{"compound": "ZrMoSi2C4", "space_group": "P3m1", "system": "P3m1 configuration, 20% heteroatomic pairs", "method": "r2SCAN", "total energy with respect to the P3m1 configuration with 40% unlike-atom pairs [meV per atom]": -88.60}
{"compound": "BaAl2S4 (barium thioaluminate)", "space_group": "I422", "method": "PET-MAD-S 1.6 (machine-learned potential)", "lowest ω_opt(Γ) (< 0 if imaginary) [cm-1]": 58.40}
{"compound": "AgIn8Bi2", "space_group": "C2/m", "system": "-2.4% (100) biaxial strain", "method": "r2SCAN", "computed E_gap [eV]": 0.00}
{"compound": "ZrSnPt2Se8", "space_group": "P1", "method": "r²SCAN+rVV10", "ρ_calc [g/cm³]": 7.110, "mean distance to the closest neighbouring atom [Å]": 2.556, "a-axis lattice constant [Å]": 7.106, "cell length b [Å]": 7.115, "c [Å]": 13.22}
{"compound": "Cs3AgGe4", "space_group": "Pmmn", "method": "r²SCAN+D3(BJ)", "remark": "doubtful: it includes the strain energy of another functional's geometry", "formation energy per atom [eV atom⁻¹]": -0.26}
{"compound": "CaTiN2O8", "space_group": "C2/m", "method": "HSE06", "formation energy per atom [eV atom⁻¹]": -1.21}
{"compound": "Zr2B3", "space_group": "Cmcm", "system": "+2% uniaxial strain along [001]", "method": "r²SCAN+SOC", "computed E_gap [eV]": 0.00}
{"compound": "Hf4MnRh3", "space_group": "P4/mmm", "system": "uniaxial strain ε = +0.8% along [110]", "method": "PET-OMAD-S (machine-learned potential)", "volume [A^3/atom]": 16.5}
{"compound": "PdPtFeTe6", "space_group": "P312", "method": "HSEsol", "computed E_gap [eV]": 0.00}
{"compound": "CsRb3P2Br10", "space_group": "Pmm2", "system": "under an applied pressure of 0.5 GPa", "method": "r2SCAN", "remark": "doubtful", "electron effective mass [m0]": 0.62}
{"compound": "MgCu2O3", "space_group": "Cmmm", "method": "PBEsol", "volume [A^3/atom]": 10.3, "experiment": "MgCu2O3 (Pmmn): volume = 9.94 Å³/atom (diffraction)"}
{"compound": "γ-lead tetragermanate", "system": "uniaxial strain ε = +1.2% along [100]", "method": "GW (G₀W₀@r²SCAN)", "computed direct band gap [eV]": 5.514}
{"compound": "Pd3IrGe4", "space_group": "C2/m", "method": "HSE06", "computed E_gap [eV]": 0.00}
{"compound": "WZrTe4", "space_group": "Cmm2", "method": "OFR2", "remark": "doubtful: it includes the strain energy of another functional's geometry", "formation energy per atom [eV atom⁻¹]": -0.41}
{"compound": "Ag3Sn2", "space_group": "C2/m", "method": "PBEsol", "lowest ω_opt(Γ) (< 0 if imaginary) [cm-1]": -36.25}
{"compound": "InGeP", "space_group": "R3m", "system": "at the lattice parameters of NaGeP", "method": "r2SCAN", "average DOS within approximately ±0.2 eV of the Fermi level [states/eV per atom]": 0.318, "mean magnitude of the group velocity on the Fermi surface [10⁵ m/s]": 8.144}
{"compound": "LaSc2Si4", "space_group": "Immm", "system": "-1% (001) biaxial strain", "method": "r2SCAN", "a-axis lattice constant [Å]": 3.795, "cell length b [Å]": 4.182, "c [Å]": 17.06, "ρ_calc [g/cm³]": 4.185, "mean distance to the closest neighbouring atom [Å]": 2.584, "minimum distance from Sc to its nearest neighbors [Å]": 2.733}
{"compound": "triclinic CuWO4", "space_group": "P-1", "system": "+3% uniaxial strain along [001], other dimensions held", "method": "PBEsol", "computed E_gap [eV]": 0.00, "experiment": "unstrained CuWO4 (P-1): band gap = 2.3 eV"}
{"compound": "Ni2PdAgIn2", "space_group": "Amm2", "method": "r2SCAN", "ρ_calc [g/cm³]": 8.695, "mean distance to the closest neighbouring atom [Å]": 2.567, "a-axis lattice constant [Å]": 4.343, "cell length b [Å]": 5.574, "c [Å]": 8.856, "average Pd-site bond length (10 nearest neighbors) [Å]": 2.818}
{"compound": "ScSb3Se4Te2", "system": "atomically thin sheet, +1% in-plane uniaxial strain perpendicular to the shortest lattice vector", "method": "r2SCAN", "a-axis lattice constant [Å]": 4.056, "cell length b [Å]": 7.225, "mean distance to the closest neighbouring atom [Å]": 2.784, "thickness excluding van der Waals radii [Å]": 6.856, "minimum distance from Se to its nearest neighbors [Å]": 2.675, "largest Se–ligand distance in the first coordination shell [Å]": 3.258}
{"compound": "InPS", "space_group": "C2/m", "method": "rev-vdW-DF2", "volume [A^3/atom]": 24.9}
{"compound": "La6Al2O", "space_group": "Fm-3m", "method": "LDA", "remark": "doubtful: it includes the strain energy of another functional's geometry", "formation energy per atom [eV atom⁻¹]": -0.76}
{"compound": "CaZnBiSb", "space_group": "I4/mmm", "method": "r2SCAN", "bulk modulus [GPa]": 42}
{"compound": "NbFeNi", "space_group": "Pma2", "method": "r2SCAN", "ρ_calc [g/cm³]": 8.647, "mean distance to the closest neighbouring atom [Å]": 2.512, "a-axis lattice constant [Å]": 4.842, "cell length b [Å]": 6.818, "c [Å]": 4.827, "average Fe-site bond length (6 nearest neighbors) [Å]": 2.409}